Calculated properties

When As substituting for Se (next to 3 Ti) in TiPtSe4 [P-3m1] (6.25% As) is calculated with PBE+D3(BJ), the lattice parameter a is 3.636 Å, the unit-cell edge length c is 10.72 Å, the ⟨d⟩ from the doped site to its 3 NNs is 2.569 Å and the ΔV/V (per-atom volumes) is -0.907 %. Measurements on InP (F-43m) find a shear modulus of 34 GPa, a Young's modulus of 86 GPa, a C11 of 102.2 GPa (zinc-blende, single crystal, 298 K, average of three measurements, ultrasound velocity), a C12 of 56.1 GPa, a C44 of 45.5 GPa and a longitudinal speed of sound of 4.99 km/s. We ran r2SCAN on the indium phosphide InP and found that its G_Hill is 34.37 GPa, its E_Hill is 88.32 GPa, its elastic stiffness coefficient c11 is 98.18 GPa, its elastic stiffness coefficient c12 is 53.55 GPa, its elastic stiffness coefficient c44 is 45.91 GPa and its polycrystalline longitudinal elastic wave velocity v_l is 4.931 km/s.